Crystal & Symmetry & Method & Volume [Å³ per atom] & measured \\
\hline
Cr23C6 & Fm-3m & HSE06+D3 & 11 & volume = 10.41 Å³/atom (diffraction) \\
Ni2HfGa & Fm-3m & rVV10 & 14 & volume = 13.81 Å³/atom (diffraction) \\
wurtz-stannite Li2CdGeS4 & - & BEEF-vdW & 22 & volume = 21.10 Å³/atom (296 K, diffraction) \\
orthoferrite SmFeO3 & Pnma & r2SCAN+D3 & 12 & volume = 11.64 Å³/atom (296 K, diffraction) \\
cubic Laves phase LaRh2 & - & optB86b-vdW & 19 & volume = 18.49 Å³/atom (diffraction) \\
chiolite Na5Al3F14 & - & PBE0 & 12 & volume = 11.63 Å³/atom (diffraction) \\
BaB6 & Pm-3m & MS2 & 11 & volume = 11.11 Å³/atom (diffraction) \\
Ca2N & R-3m & PBE+D3 & 23 & volume = 24.02 Å³/atom (298 K, diffraction) \\
MgS & F-43m & r2SCAN+D3 & 22 & MgS (Fm-3m): volume = 17.61 Å³/atom (diffraction) \\
CdCl2-type CoCl2 & R-3m & HSEsol & 22 & volume = 21.09 Å³/atom (diffraction) \\
pyrite-type RhSe2 & - & revPBE+D3 & 18 & volume = 17.84 Å³/atom (diffraction) \\
CrCl2 & Pnnm & HSE & 25 & volume = 23.00 Å³/atom (diffraction) \\
DyFeO3 & Pnma & r2SCAN+rVV10 & 11 & volume = 11.31 Å³/atom (293 K, diffraction) \\
α-BeH2 & - & HSE06+D3 & 7 & volume = 8.09 Å³/atom (diffraction) \\
CuH & P63mc & PBEsol, at 300 K with vibrations, on the crystal relaxed again in that & 8 & volume = 8.36 Å³/atom (diffraction) \\
Ni3Sn4 & C2/m & MS2 & 18 & volume = 17.86 Å³/atom (diffraction) \\